Calculated properties

Compound  Symmetry  Theory  Result  measured
Au<sub>3</sub>Se<sub>2</sub>Br  Cmcm  HSE06  theoretical electronic band gap 0.97 eV  -
MgV<sub>4</sub>S<sub>5</sub>  P-1  r2SCAN+rVV10  maximum local magnetic moment 2.39 μB; spontaneous magnetization 0.00 T; ferromagnetic stabilization energy relative to the lowest competing magnetic order -176 meV per magnetic atom  -
Cs<sub>2</sub>PbCl<sub>6</sub>  Fm-3m  r2SCAN+rVV10  formation energy -1.69 eV per atom  -
Sn<sub>3</sub>S<sub>13</sub>  Cm  r2SCAN  volumetric mass density 3.06 g/cc; energy above the lowest-energy combination of other phases 30 meV per atom; cohesive energy of the solid 3.26 eV per atom  -
cubic KMnF<sub>3</sub>  -  r2SCAN+U  average volume per atom 14.8 Å³/atom  volume = 14.65 Å³/atom (293 K, diffraction)
Rb<sub>2</sub>AlNbO<sub>5</sub>  P-6m2  r2SCAN  magnetic moment per atom 0.00 Bohr magnetons per atom  -
cristobalite-type BPO<sub>4</sub>  -  PBE0  theoretical electronic band gap 10.25 eV  -
RbP<sub>3</sub>O<sub>8</sub>  P1  r2SCAN  theoretical electronic band gap 5.77 eV  -
RbMnCl<sub>3</sub>  Pm-3m  r2SCAN+U+rVV10 fit to orders, Monte Carlo  antiferromagnetic ordering temperature T_N by total-energy mapping 104 K  Néel temperature = 112.5 K (cubic, high-pressure phase)
InTiO<sub>3</sub>  P-31m  HSE06  theoretical electronic band gap 3.30 eV  -
Li<sub>2</sub>CoFe<sub>3</sub>O<sub>6</sub>  C2  r2SCAN+U  formation energy -1.72 eV per atom  -
PdCl<sub>2</sub>  P-1  r2SCAN+rVV10  formation energy -0.70 eV per atom  PdCl2 (phase not stated): formation enthalpy = -198.7 kJ/mol (298 K)